| compound | symmetry | system | functional | remark | result | expt. |
|---|---|---|---|---|---|---|
| yttrium carbide Y₃C | Immm | Ca_Y center (site 1 of 2), 1 out of 27 | r²SCAN+SOC | doubtful: it includes the strain energy of another functional's geometry | substitution energy 0.57 eV | - |
| CoFe intermetallic | P6̄m2 | Ti_Fe center, 1 out of 18 | r²SCAN | doubtful | density of states within about 0.4 eV of the Fermi level 1.005 states/eV per atom; spin polarisation near the Fermi level -71.62 %; net spin moment of the cell 77.29 μB; largest spin moment on one atom 2.817 μB | - |
| Sr₅In₃ intermetallic | Fmmm | - | HSE06 | - | density of states within about 0.4 eV of the Fermi level 0.792 states/eV per atom | - |
| chalcopyrite GaCuS₂ | I4̄2d | Sb_Cu center, 1 out of 8 | HSE06 | - | computed widest gap near the Fermi level 1.747 eV; computed gap between filled and empty levels 1.747 eV | undoped GaCuS2 (chalcopyrite, I-42d): band gap 2.38 eV (298 K) |
| barium selenide Ba₂Se₃ | P1̄ | (0 1 0) facet, 4.9 Å thin film | HSE06 | - | surface energy 0.46 J/m² | - |
| Fe₅Ni₆Cu intermetallic | Cmmm | (0 1 0) facet, 10.5 Å thin film | r²SCAN | - | work function 4.68 eV | - |
| TiRhCu intermetallic | I4mm | (1 1 0) facet, 11.1 Å thin film | r²SCAN+SOC | - | computed band gap 0.00 eV | - |
| H₄NI phase III | - | atomically thin sheet, 1-layer-thick film | HSE06+D3 | - | computed smallest direct gap 5.537 eV; hole mass (harmonic mean over directions) 5.552 m_e | - |
| Ag₁₂SiGeS₂O₁₆ | I4̄m2 | - | r²SCAN | - | volume 13.7 Å³ per atom | - |
| La₃RhAg₂In₃ intermetallic | P31m | neutral V_Ag center, 27-atom cell, chemical potentials of the pure elements | r²SCAN+SOC | doubtful: it includes the strain energy of another functional's geometry | defect formation energy 0.86 eV | - |
| magnesium cadmium zinc sulfide MgCd₃Zn₂S₆ | P31m | - | r²SCAN+D4 | - | volume 22.7 Å³ per atom | - |
| Cd2P3I | C2/c | - | GGA-PBEsol | - | volume 23.3 Å³ per atom | Cd2P3I (Cc): volume 23.74 Å³/atom (diffraction) |
| V₃W₂Mo₃ intermetallic | Immm | - | r²SCAN+SOC | doubtful: it includes the strain energy of another functional's geometry | energy of formation -0.11 eV per atom | - |
| KAuC2 | P4/mmm | Hg substituting for Au, 1 in 8 | GGA-PBEsol | doubtful | substitution energy 1.13 eV | - |
| Cd₄MgS₃Te₂ | I4̄m2 | (1 0 0) facet, 4.3 Å thin film | r²SCAN | - | ionization potential 5.70 eV | - |
| ordered Sn₀.₃₇₅Ge₀.₂₅Si₀.₃₇₅ | P3m1 | neutral Geᵢ center, 32-atom cell, chemical potentials of the pure elements | LDA | doubtful | defect formation energy 2.73 eV | - |
| SrLaGaO4 | I4mm | (100) surface, 9.6 Å film | HSE06 | - | ionization potential 5.30 eV | - |
| tetragonal antiperovskite Li₂HOCl | - | - | SevenNet-l3i5+D3(BJ) (machine-learned potential) | - | elastic constant C44 28.57 GPa; Poisson's ratio (Hill average) 0.258 | - |
| ordered AlAs₀.₅Sb₀.₅ | R3̄m | (0 1 0) facet, 9.5 Å thin film | optB88-vdW | - | work function 4.51 eV | - |
| YB | Cmcm | (100) surface, 3.5 Å film | HISS | - | work function 2.77 eV | - |
| GaB₄P₄Sb | I4̄ | neutral V_Sb center, calculated in a cell of 40 atoms | GGA-PBEsol | doubtful: the moment doesn't fit the electron count, so bands are partly filled on this k-mesh | net spin moment of the cell 0.547 μB; largest spin moment on one atom 0.042 μB | - |
| magnesium gallium tin arsenide MgGa₂SnAs₄ | I4̄2m | - | r²SCAN | - | lattice constant a 5.848 Å; lattice constant c 11.75 Å | - |
| B2 VRu | Pm-3m | Y substituting for V, 1 in 16 | MACE-MPA-0 (machine-learned potential) | - | substitution energy 0.55 eV | - |
| lanthanum aluminum telluride La₆AlTe₂ | P6̄2m | (101̄0) facet, 14.9 Å thin film | r²SCAN | - | mean distance to the nearest neighbour 3.223 Å; distance between the film's outermost nuclei 13.09 Å; shortest distance between two atoms 3.089 Å | - |